DFT results

We ran MACE-MPA-0 (machine-learned potential) on ScGa3O6 (R3) and found that its volume per atom is 10.8 Å³/atom.
Measurements on TiBaO3 (R3m) find a volume of 12.84 Å³/atom (diffraction). When rhombohedral TiBaO3 is calculated with MACE-MPA-0 (machine-learned potential), the volume per atom is 13.5 Å³/atom.
We ran PET-OMat-S (machine-learned potential) on Al3Ga2ScN6 (C2/m, #12) and found that its volume per atom is 9.4 Å³/atom.
When NiRuGe2 (Pmn21, #31) is calculated with DFT-PBEsol, the volume per atom is 13.9 Å³/atom.
In experiments on IrNbGe (Pnma), the volume is 15.52 Å³/atom (diffraction). When IrNbGe (Pnma, #62) is calculated with DFT-PBE, the volume per atom is 15.8 Å³/atom.
We ran PET-OMat-S (machine-learned potential) on ordered Ta0.75Nb0.25P (C2, #5) and found that its volume per atom is 16.0 Å³/atom.
We ran EAM (force field) on Co4Ag3Pd (R-3m) and found that its volume per atom is 14.0 Å³/atom.
When ordered Cd0.2Hg0.8S (R3m, #160) is calculated with Stillinger-Weber (force field), the volume per atom is 25.1 Å³/atom.